DFT results

C$_2$GaSiTi$_4$ (P$\bar{6}$m2, no. 187) by HSE06 hybrid DFT -> theoretical bandgap energy 0.00 eV
half-Heusler AuPbSc by PET-MAD-S 1.6 (machine-learned potential) -> aggregate compressional wave velocity V$_P$ 3.478 km/s, transverse acoustic velocity v$_T$ in polycrystalline form 1.778 km/s, Debye temperature Θ$_D$ from the average sound velocity 206.2 K
BeCaHSb (P3m1, no. 156) by AFQMC -> crystal binding energy relative to isolated atoms 3.291 eV/atom
V5W3 (Cmmm) by GGA-PBEsol -> average DOS within approximately ±0.2 eV of the Fermi level 1.097 states/eV per atom
CoNi5 (P-6m2) by GGA-PBEsol -> E$_f$ 0.01 eV/atom
Au$_2$Ba$_4$OS$_7$Sr (Cm, no. 8) by HSE06 hybrid DFT -> theoretical bandgap energy 1.08 eV
KBa2BiO (P4/mmm) by PBEsol0 -> theoretical bandgap energy 1.34 eV
In$_2$Se$_4$Sn (C2/m, no. 12) by GGA-PBEsol -> K$_0$ 43 GPa
MoNW (P4/nmm, no. 129), fixed VMoN cell by r2SCAN+SOC -> average DOS within approximately ±0.2 eV of the Fermi level 0.436 states/eV per atom
Ca2RuZn3 (R-3m) by GGA-PBEsol -> average DOS within approximately ±0.2 eV of the Fermi level 0.534 states/eV per atom, G$_{Hill}$ 35.01 GPa, Young's modulus (Voigt–Reuss–Hill average) 91.42 GPa, elastic constant C$_{11}$ 116.4 GPa, elastic constant C$_{12}$ 44.47 GPa, elastic constant C$_{13}$ 62.45 GPa
Al$_6$As$_2$P$_3$Sb (P$\bar{4}$m2, no. 115) by HSE06 hybrid DFT -> theoretical direct gap E$_g$,dir 1.586 eV
SrFePtP2 (I-4m2) by HSE06 hybrid DFT -> V/N 17.6 Å³ per atom
C$_2$Hf$_3$NbSi$_2$ (P3m1, no. 156) by HSE06 hybrid DFT -> average DOS within approximately ±0.2 eV of the Fermi level 0.390 states/eV per atom
Al$_4$Rh$_3$Ru (P4/mmm, no. 123), fixed RuCo$_3$Al$_4$ cell by r2SCAN meta-GGA (remark: without LO-TO splitting) -> highest Γ-point phonon frequency 489 cm⁻¹
F$_6$Li$_2$MoNa (R$\bar{3}$, no. 148), uniaxial [0001] strain of +3% by GGA-PBEsol -> V/N 12.2 Å³ per atom
CuCrO2 (Cmcm) by PBEsol+SOC -> highest spin magnetic moment among all atomic sites 2.658 μ_B, largest orbital moment magnitude on any atom 0.029 μ_B; vs lab value: CuCrO2 (R-3m): ordered moment 2.8 μB (for Cr, give or take 0.2, the largest moment of an elliptical helix, at 5 K, by neutron diffraction, on a single crystal)